Computed values

[GW (G0W0@PBEsol)] ordered In0.5Ga0.5N (P-4m2): computed energy band gap = 0.75 eV; vs measured: In0.5Ga0.5N (alloy, wurtzite, P63mc): band gap = 1.75 eV (film, 295 K, optical absorption)
[r2SCAN+D3(BJ)] bcc Ca (remark: doubtful): free-carrier plasma energy averaged over all directions = 4.830 eV
[PBEsol] As3 B4 Sb1 (Cm), (001) biaxial strain, ε = -2% (remark: doubtful): ε∞ (isotropic average) = 10.28, mean long-wavelength refractive index = 3.207
[PBE+D3(BJ)] Te2 Zr1 (P-3m1), (0001) biaxial strain, ε = +1.5%: out-of-plane strain normal to (0001) = -0.692 %
[LDA] As1 Ni2 P1 Se6 (Cm), (001) biaxial strain, ε = -2.4%: volume = 19.2 Å³ per atom
[LDA] ordered Sn0.125Si0.375Ge0.5 (P-43m), (001) biaxial strain, ε = +2%: lowest Γ-point phonon frequency excluding acoustic modes (imaginary reported as negative) = 71.69 cm-1
[r2SCAN] Hf1 K1 La1 O6 Ru1 (F-43m): total magnetic moment per atom = 0.20 μ_B/atom
[r2SCAN] Ag1 Al1 (Pmmn), (010) biaxial strain, ε = -1.2%: computed energy band gap = 0.00 eV